Calculated properties

Formula & Symmetry & System & Method & Remark & Result & expt. \\
\hline
Rh-In-Al compound Rh$_{5}$InAl$_{4}$ & P4/mmm & (110) surface, slab thickness = 8.4 Å & LDA & doubtful: it includes the strain energy of another functional's geometry & surface energy 2.28 J/m² & - \\
zinc vanadium oxide (Zn$_{3}$V$_{2}$O$_{8}$) & Cmce & Ti substitutional on Zn (site 2 of 2), substituted fraction x = 1/6 & DD-r²SCANH & doubtful & calculated widest gap near the Fermi level 2.703 eV & undoped Zn3V2O8 (Cmce): band gap = 2.96 eV (powder, UV-vis absorption edge with integrating sphere) \\
Co-Al compound Co$_{5}$Al$_{6}$ & C2/m & Pt substitutional on Co (14-fold site), substituted fraction x = 1/15 & HSE06 & - & density of states within about 0.4 eV of the Fermi level 0.255 states/eV per atom & - \\
indium manganese zirconium sulfide (In$_{2}$MnZr$_{2}$S$_{6}$) & C2/m & (010) surface, slab thickness = 16.3 Å & PBEsol & not the ground state & calculated band gap 0.00 eV & - \\
Pt$_{3}$S$_{4}$Te$_{2}$ & C2/m & (010) surface, slab thickness = 11.3 Å & r2SCAN & - & density of states within about 0.2 eV of the Fermi level 0.385 states/eV per atom & - \\
Ga5PAs3Sb & R3m & (11-20) surface, 8.1 Å film & HSE06 & - & electron affinity 3.75 eV & - \\
TiHf$_{3}$S$_{2}$Se$_{6}$ & C2/m & ultrathin sheet, thickness of 2 layers & rVV10 & - & cleavage energy 0.40 J/m² & - \\
Sr-Mg-Ag-Sn compound SrMg$_{2}$Ag$_{2}$Sn$_{2}$ & R$\bar{3}$m & (10$\bar{1}$0) surface, slab thickness = 5.4 Å & HSE06 & - & density of states within about 0.2 eV of the Fermi level 0.300 states/eV per atom & - \\
Sc10Sb3As5Se2 & Pm & - & LDA & doubtful: it includes the strain energy of another functional's geometry & energy of mixing from Sc5Sb4Se and Sc5As4Se in the I4/m structure 26.33 meV/atom & - \\
Sn$_{2}$Si$_{3}$GeSe$_{12}$ & P1 & - & PBEsol & - & electron effective mass 0.31 electron masses & - \\
YK$_{3}$B$_{2}$O$_{6}$ & Pnnm & Cl substitutional on O (site 2 of 2), substituted fraction x = 1/24 & PBEsol & doubtful & net spin moment of the cell 0.250 μB; largest spin moment on one atom 0.007 μB & - \\
Nb4Ru5Ir & P-1 & (100) surface, 8.9 Å film & r2SCAN & - & density of states within about 0.2 eV of the Fermi level 0.667 states/eV per atom & - \\
cesium copper oxide (CsCu$_{3}$O$_{2}$) & P$\bar{3}$m1 & Pt substitutional on Cu, 5.56% Pt doping & SCAN+rVV10 & - & largest spin moment on one atom 0.290 μB & - \\
sodium silver indium telluride (NaAgIn$_{2}$Te$_{4}$) & I$\bar{4}$ & neutral Na on the Ag site, supercell of 32 atoms & HSE06 & - & calculated widest gap near the Fermi level 1.601 eV; calculated gap between filled and empty levels 1.601 eV & - \\
Ga$_{2}$CdZnCu$_{2}$S$_{6}$ & P1 & - & r2SCAN & - & volume 19.8 Å³ per atom & - \\
Mg-Au-Ag compound Mg$_{2}$AuAg & Fm$\bar{3}$m & (110) surface, slab thickness = 11.5 Å & HSEsol & - & work function 4.15 eV & - \\
calcium boride (CaB$_{4}$) & Pnma & - & SCAN & doubtful: it includes the strain energy of another functional's geometry & formation energy -0.36 eV per atom & - \\
calcium yttrium copper germanide (Ca$_{2}$YCu$_{4}$Ge$_{4}$) & C2/m & Hf substitutional on Ca, substituted fraction x = 1/6 & SOGGA11 & - & density of states within about 0.4 eV of the Fermi level 0.349 states/eV per atom & - \\
rhodium nickel germanide (Rh$_{4}$Ni$_{3}$Ge) & I4/mmm & - & r2SCAN & doubtful & shear modulus (Hill average) 72.05 GPa; Young's modulus (Hill average) 195.1 GPa; elastic constant C11 296.9 GPa; elastic constant C12 158.3 GPa; elastic constant C13 211.0 GPa; elastic constant C33 253.4 GPa & - \\
GeSi$_{5}$ & C2 & neutral Ge on the Si site (site 1 of 6), supercell of 48 atoms & r²SCAN0 & - & calculated widest gap near the Fermi level 1.873 eV; calculated gap between filled and empty levels 1.873 eV & - \\
strontium copper chloride (SrCuCl$_{4}$) & I4/mcm & - & PBEsol+DMFT & - & largest lasting moment of a d shell in the paramagnet 0.805 μB; largest instantaneous moment of a d shell 0.904 μB & - \\
Cr$_{2}$Si$_{2}$O$_{7}$ & C2/m & Sn substitutional on Cr, substituted fraction x = 1/6 & r2SCAN & not the ground state; doubtful & net spin moment of the cell 14 μB & - \\
Mg-Pt-Pd compound MgPtPd$_{4}$ & Cmmm & (010) surface, slab thickness = 11.6 Å & SOGGA & - & density of states within about 0.2 eV of the Fermi level 1.171 states/eV per atom & - \\
titanium oxide (Ti$_{6}$O) & Cmmm & (010) surface, slab thickness = 4.1 Å & PBEsol & - & density of states within about 0.2 eV of the Fermi level 1.713 states/eV per atom & - \\